GeHf₂O₆Zn (R3, no. 146) by DFT-LDA → formation enthalpy -2.90 eV atom⁻¹
NNbTa (P4/nmm, no. 129) by GGA-PBE → formation enthalpy -0.70 eV atom⁻¹
AsNa (P2₁2₁2₁, no. 19) by SevenNet-0 (machine-learned potential) → formation enthalpy -0.39 eV atom⁻¹ [measured: formation enthalpy = -96.2 kJ/mol (single crystal, 298.15 K)]
AuI₄Tl (P2₁/c, no. 14) by rev-vdW-DF2 → formation enthalpy -0.51 eV atom⁻¹
HfO₈Si₂Sn (Fmm2, no. 42) by GGA-PBEsol → formation enthalpy -2.55 eV atom⁻¹
ordered Sn₀.₅Si₀.₅HfO₄ (P2, no. 3) by GGA-PBE → formation enthalpy -2.76 eV atom⁻¹
Si₆VW₂ (Immm, no. 71) by GGA-PBEsol → formation enthalpy -0.47 eV atom⁻¹
PtCu3 (Pm-3m) by PET-OMAD-S (machine-learned potential) → formation enthalpy -0.13 eV atom⁻¹ [measured: formation enthalpy = -43.2 kJ/mol, or -0.112 eV per atom]
Br₂Ni (R-3m, no. 166) by DFT-LDA → formation enthalpy -0.69 eV atom⁻¹ [measured: formation enthalpy = -212 kJ/mol (298 K)]
orthorhombic SiS2 (Ibam) by PET-OMAD-S+D3(BJ) (machine-learned potential) → formation enthalpy -0.76 eV atom⁻¹ [measured: formation enthalpy = -250.6 kJ/mol (298 K)]
TaW₂ (P-3m1, no. 164) by PET-MAD-S 1.6 (machine-learned potential) → formation enthalpy -0.07 eV atom⁻¹
Au₂MgPbSn₂ (R3m, no. 160) by MACE-MPA-0 (machine-learned potential) → formation enthalpy -0.26 eV atom⁻¹
Se₅Te₃ (Pm-3m, no. 221) by SevenNet-l3i5 (machine-learned potential) → formation enthalpy 0.11 eV atom⁻¹
VSnSSe3 (Cm), sheet, 1 layer by PET-OMat-S (machine-learned potential) (remark: doubtful: it includes the strain energy of another functional's geometry) → formation enthalpy -0.46 eV atom⁻¹
HfSeTe (P3m1, no. 156) by PET-OMat-S (machine-learned potential) (remark: doubtful: it includes the strain energy of another functional's geometry) → formation enthalpy -1.06 eV atom⁻¹
YAl4GaN6 (C2) by GGA-PBE → formation enthalpy -0.94 eV atom⁻¹